| Formula | Symmetry | Theory | Remark | Bulk elastic modulus [GPa] | lab value |
|---|---|---|---|---|---|
| La₂YLuO₆ | #146 | MACE-MPA-0 (machine-learned potential) | - | 119 | - |
| Nb₂W₅C₇ | #187 | PBEsol | - | 368 | - |
| Li₂Ga₂Se₃S | #5 | PBEsol | - | 41 | - |
| CrCo₅Al₄ | #123 | PET-OMat-S (machine-learned potential) | - | 182 | - |
| Pd₄Te | #114 | MACE-MPA-0 (machine-learned potential) | - | 128 | - |
| Ga₅As₃Se₃ | #25 | r²SCAN | - | 51 | - |
| Fe₄NiPt₅Cu₂ | #139 | EAM (force field) | - | 183 | - |
| La2Rh2Au | P4/mbm | PBEsol | - | 103 | - |
| AgHgS | #12 | PBEsol | doubtful: it relaxed to a cell whose proportions differ from the given one's by over 8% | 30 | - |
| Y₂VAsO₈ | #82 | r²SCAN | - | 158 | - |
| Ti₂V₂AlN₃ | #194 | GFN1-xTB (tight binding) | - | 153 | - |
| Ga₁₃CN | #160 | r²SCAN | - | 77 | - |
| MnHfAs₂ | #164 | r²SCAN | - | 87 | - |
| RuWO₅ | #38 | PBEsol | - | 219 | - |
| MoB | #62 | r²SCAN | - | 322 | MoB (I41/amd): bulk modulus 311 GPa (powder, angle-dispersive X-ray diffraction in a diamond anvil cell) |
| Nb₃Ru₄Ga | #166 | PET-MAD-S 1.6 (machine-learned potential) | - | 193 | - |